La2GaSi2 (P4/mbm)
functional: r2SCAN+SOC
volume: 24.5 Å³/atom

AgLi2LaP2 (P-3m1), -3% strain applied along the [0001] axis
functional: PET-MAD-S 1.6 (machine-learned potential)
volume: 17.8 Å³/atom

In2Si2Te3S3 (Cm)
functional: rVV10
volume: 27.4 Å³/atom

Pb4CdTe5 (R-3m)
functional: r2SCAN
volume: 33.4 Å³/atom

MgLaY (I4mm)
functional: HSE12
volume: 31.9 Å³/atom

ScPt2In (I-4m2)
functional: PBEsol
volume: 17.0 Å³/atom

CuGa3Sb2Te2 (P-4m2)
functional: SOGGA
volume: 27.4 Å³/atom

Pb2SnS3 (Pmmn)
functional: PBEsol
volume: 25.1 Å³/atom

RaMgBiH (P3m1)
functional: r2SCAN
volume: 28.6 Å³/atom

In3GaP3As (Pm), -1.5% biaxial strain parallel to (001)
functional: TM
volume: 24.1 Å³/atom

InGaAl3As5 (Imm2)
functional: r2SCAN
volume: 23.9 Å³/atom

CaY2F8 (C2/m)
functional: HSE06
volume: 15.8 Å³/atom

HgCN2 (P21/c), -2.4% strain applied along the [001] axis
functional: rVV10
volume: 15.5 Å³/atom
measured: unstrained HgCN2 (P21/c): volume = 15.25 Å³/atom (diffraction)

LiTiPdAl (F-43m)
functional: PBEsol
volume: 14.1 Å³/atom

MoSn2 (I4/mcm)
functional: mBEEF
volume: 20.3 Å³/atom

HfCuIn (P63mc)
functional: r2SCAN+SOC
volume: 18.5 Å³/atom